With PBEsol, we obtain for V2CPb in No. 194 (at the lattice parameters of V2CSn) a lowest zone-centre optic mode frequency (negative when imaginary) of 54.81 cm^-1.
With PET-MAD-S 1.6 (machine-learned potential), we obtain for Sn2TaNbO7 in No. 8 a mean atomic volume of 14.1 Å³/atom.
Calculations on RhPt3B4 in No. 21 with PBEsol (remark: doubtful: it relaxed to a cell whose proportions differ from the given one's by over 8%) yield a formation energy per atom of -0.11 eV/atom.
Calculations on ordered Sn0.25Si0.5Ge0.25 in No. 8 with vdW-DF3-opt2 yield an E_mix (ref. SnSi3 and SnGe3, both Cm) of 10.32 meV atom⁻¹.
With optPBE-vdW, we obtain for ordered BaGe1.5Si0.5 in No. 187 a DOS within ~0.2 eV of EF of 0.503 states/eV per atom.
Calculations on CsInSe2 in No. 119 with PBEsol yield a mean atomic volume of 31.9 Å³/atom.
With r2SCAN, we obtain for AgCuHgSiSe4 in I-4 (remark: without LO-TO splitting) a maximum zone-center phonon frequency (no LO-TO splitting) of 397 cm^-1.
With HSE06, we obtain for ScTiAu2 in No. 123 (remark: doubtful: it includes the strain energy of another functional's geometry) a formation energy per atom of -0.62 eV/atom.
Calculations on TeCl3 in Cm (at 6 GPa) with HSE06+D3 yield a mean atomic volume of 23.8 Å³/atom.
Calculations on ordered In0.75Ga0.25P0.5Sb0.5 in No. 8 with MACE-MPA-0 (machine-learned potential) yield a formation energy per atom of -0.16 eV/atom.
Calculations on RbNaLiSb in No. 160 with r2SCAN yield a mean atomic volume of 35.8 Å³/atom.
Calculations on 2H-gallium(II) sulfide with rVV10 (remark: doubtful) yield a c-axis lattice thermal conductivity at 300 K of 2.129 W m⁻¹ K⁻¹. Experimentally, it has a thermal conductivity of 10 W/(m K) (single crystal, in the basal plane, 295 K, steady-state heat flow).
Calculations on Ag5InSb in P4/mmm with r2SCAN yield a density of 9.002 g/cm^3, an average nearest-neighbor distance of 2.879 Å, a lattice parameter along the a axis of 4.290 Å, a c lattice constant of 7.778 Å and a mean distance between the Ag site and its first-shell neighbors of 2.960 Å.
Calculations on Ti3HfCN3 in No. 99 with HISS yield a calculated band gap Eg of 0.00 eV.
Calculations on ScPdAs in No. 216 with PET-OMAD-S (machine-learned potential) yield a mean atomic volume of 18.5 Å³/atom.
With SevenNet-l3i5 (machine-learned potential), we obtain for ScTiZr6Cu4 in I4mm (-1.2% biaxial strain in the (001) plane) a mean atomic volume of 18.8 Å³/atom.
Calculations on rutile tin dioxide in No. 136 with HSE06 yield a calculated smallest valence-to-conduction band gap at the same k-point of 2.902 eV. Experiment gives it a band gap of 3.5 eV (n-type electrode).
Calculations on Al2GaBAs4 in No. 25 with GW (G0W0@r2SCAN) yield a calculated band gap Eg of 1.43 eV.
Calculations on La2MnO4 in I4/mmm with PBEsol (remark: not the ground state) yield a calculated band gap Eg of 0.00 eV.
With PBEsol, we obtain for Zr2CuAl in No. 139 a mean ρ0 × λ over crystal directions of 11.28 10⁻¹⁶ Ω m², a bulk resistivity × MFP, basal plane of 9.622 10⁻¹⁶ Ω m², a ρλ along the c-axis of 17.21 10⁻¹⁶ Ω m², a VRH Poisson's ratio of 0.346, a speed of sound (longitudinal, polycrystalline) of 5.113 km s⁻¹ and a vt (polycrystal) of 2.479 km s⁻¹.
With PBEsol, we obtain for IrCu3 in No. 221 a formation energy per atom of 0.13 eV/atom.
With MACE-MPA-0 (machine-learned potential), we obtain for Lu2Sc3In2N7 in No. 160 a C44 of 111.6 GPa, a VRH Poisson's ratio of 0.222, a speed of sound (longitudinal, polycrystalline) of 6.683 km s⁻¹, a vt (polycrystal) of 3.997 km s⁻¹ and an elastic Debye temperature θD of 569.5 K.
With OFR2, we obtain for MnFe2Ru in No. 139 a DOS within ~0.2 eV of EF of 1.513 states/eV per atom and a Fermi velocity averaged over the Fermi surface of 3.319 10⁵ m/s.
Calculations on ordered Sn0.375Ge0.625 in No. 38 with HSE06 yield a DOS within ~0.2 eV of EF of 0.027 states/eV per atom.